crystal	symmetry	case	measured	functional	remark	result
InGa3Sb3As	R3m, rhombohedral	-	-	HSE06	-	calculated electronic band gap 0.55 eV
Ti3HfCN3	P4/mmm, tetragonal	+1.5% [110] uniaxial strain	-	PBEsol	-	density of states N(E) averaged over approximately EF ± 0.2 eV 0.378 states/eV per atom; elastic strain energy 3.317 meV per atom; stress along the uniaxial loading direction (positive for tension) 6.773 GPa
Pt7Co	Fm-3m	-	-	PET-OMat-S (machine-learned potential)	without LO-TO splitting	highest optical phonon frequency at Γ 194 cm-1
BaSrSn4O6	Amm2, orthorhombic	-	-	HSE06	-	calculated lowest direct band-gap energy E_dir 1.361 eV; hole effective mass (harmonic mean over directions) 0.305 m₀
Zr2TiCrN4	Imma, orthorhombic	-	-	PBEsol	-	atomic volume 10.3 Å3/atom
VSnO2	R-3m	-	-	mBEEF	-	magnetic moment 0.48 μB per atom
C32H22O2	P21/c, monoclinic	P = 2 GPa	-	LDA	-	calculated lowest direct band-gap energy E_dir 1.526 eV
Zn4SeSTe2	Ama2, orthorhombic	-	-	HSE06	-	atomic volume 25.0 Å3/atom
Ge2H8N2	P21/c, monoclinic	P = 2 GPa	-	LDA	-	electron band mass 0.58 m₀
CsRb2Au3Sb2	R-3m	-	-	PBEsol+D3	-	atomic volume 30.6 Å3/atom
PbSn5S6	C2/m	-	-	PET-OMAD-S (machine-learned potential)	-	frequency of the lowest Γ-point optical mode (negative values denote imaginary frequencies) 16.40 cm-1
RhRu7	Fm-3m, cubic	-	-	PBEsol+SOC	-	density of states N(E) averaged over approximately EF ± 0.2 eV 0.999 states/eV per atom
Na3LaAs2	P-3m1	-	-	PBEsol	without LO-TO splitting	highest optical phonon frequency at Γ 235 cm-1
Hg2Cd5S7	I-4m2, tetragonal	-	-	HSE06	-	θD from the mean sound velocity 209.1 K
Ti3Pd2PtIn3	P-62m, hexagonal	+1.2% [0001] uniaxial strain	-	HISS	-	density of states N(E) averaged over approximately EF ± 0.2 eV 0.244 states/eV per atom; spin polarisation near the Fermi level -61.87 %; largest local spin magnetic moment μ_spin 1.054 Bohr magnetons
Ni2Si	Pnma	-	volume 10.92 Å³/atom (diffraction)	PBEsol	-	atomic volume 10.6 Å3/atom
HgMn6Te7	I-4m2, tetragonal	-	-	MACE-MPA-0 (machine-learned potential)	-	enthalpy of formation -0.15 eV per atom
Ti4IrNi3	R-3m, rhombohedral	-	-	LDA	doubtful: it includes the strain energy of another functional's geometry	enthalpy of formation -0.51 eV per atom
Ru7Co	R-3m	-	-	PBEsol	-	frequency of the lowest Γ-point optical mode (negative values denote imaginary frequencies) -43.02 cm-1
Ta3Co5	Cmmm, orthorhombic	P = 4 GPa	-	EAM (force field)	doubtful: it relaxed to a cell whose proportions differ from the given one's by over 8%	atomic volume 12.8 Å3/atom
CrAs2Se6	R3, rhombohedral	-	-	HSE06	doubtful: it includes the strain energy of another functional's geometry	enthalpy of formation -0.14 eV per atom
Cs4CuAuAs2	C2/m, monoclinic	-	-	PBEsol	-	enthalpy of formation -0.40 eV per atom
RhBiSe	P213, cubic	P = 3 GPa	RhBiSe (pyrite type, P213) at ambient pressure: a = 6.283 Å (298 K, ordered), density 10.47 g/cm³ (298 K, ordered, X-ray density)	r²SCAN	-	lattice parameter a 6.290 Å; ρ 10.43 g/cc; avg. NN distance rNN 2.586 Å
FrKMnF5	Pmmm, orthorhombic	strained +1.8% in shear between [001] and [100]	-	PBEsol	doubtful	hole effective mass (harmonic mean over directions) 2.050 m₀
Mn2CoAl	F-43m, cubic	-0.75% biaxial strain parallel to (110)	unstrained Mn2CoAl (F-43m): saturation moment per atom 0.5 μB (polycrystal, 5 K, SQUID magnetometry)	N12	doubtful	magnetic moment 0.50 μB per atom
RhNiPd4	Amm2, orthorhombic	-	-	PET-OMat-S (machine-learned potential)	-	Hill shear modulus 45.21 GPa; aggregate Young's modulus Y (VRH) 124.7 GPa; Poisson's ratio (Hill) 0.379; longitudinal wave velocity of the polycrystalline aggregate 4.545 km/s; transverse elastic wave velocity in the polycrystal 2.009 km/s; θD from the mean sound velocity 276.8 K
BaCF	C2/m	-	-	HSE06	-	calculated lowest direct band-gap energy E_dir 4.768 eV
Sc2Zn5Ga	Amm2	-	-	MACE-MPA-0 (machine-learned potential)	-	enthalpy of formation -0.35 eV per atom
MnFe3PtCo	Pmm2, orthorhombic	at the lattice parameters of MnFe3PtPd	-	HSE06	-	calculated electronic band gap 0.00 eV
Cs2SnGeI6	R3m	-2% uniaxial strain along [11-20]	-	PBEsol	-	lattice parameter a 8.448 Å; c-axis length 41.96 Å; ρ 4.741 g/cc; avg. NN distance rNN 3.183 Å; minimum first-shell distance around Sn 3.021 Å; longest center-to-vertex distance in the Sn coordination polyhedron 3.096 Å
tetragonal calcium titanium oxide	-	+0.75% [110] uniaxial strain	unstrained CaTiO3 (orthorhombic perovskite, Pnma): smallest direct gap 3.5 eV (Gamma-Gamma, approximate)	PBEsol	-	calculated lowest direct band-gap energy E_dir 2.351 eV
ScVO3	Pnma	+1% uniaxial strain along [010]	-	r²SCAN	-	calculated electronic band gap 0.33 eV